First-principles data

* Ta₅Ti₃C₄ (P3m1), -0.5% strain applied along the [0001] axis: GGA-PBE (remark: doubtful: the average over energy may be far from the value at the Fermi level itself, and can even change the other way) DOS within ~0.4 eV of EF 0.616 states/eV per atom
* AlCuAg (I4mm): PET-OMAD-S (machine-learned potential) mean atomic volume 14 Å3/atom
* Ag4CuInSn2 (Pm), -1% biaxial strain in the (010) plane: TPSS DOS within ~0.2 eV of EF 0.302 states/eV per atom
* ScZnInO4 (R3m): GGA-PBE c13 97.63 GPa, c33 179.9 GPa, c44 50.18 GPa
* InAlPAs (R3m), +2% biaxial strain in the (0001) plane: PET-OMat-S (machine-learned potential) mean atomic volume 26 Å3/atom
* La16Fe4Al9 (Amm2): GGA-PBE formation energy per atom -0.2 eV/atom
* B2 RuNb: r²SCAN (remark: doubtful: it includes the strain energy of another functional's geometry) formation energy per atom -0.2 eV/atom
* AgO₄I (I-42m), (001) biaxial strain, ε = -2%: vdW-DF mean atomic volume 17 Å3/atom [measured: unstrained AgO4I (I41/a): volume = 14.51 Å³/atom (diffraction)]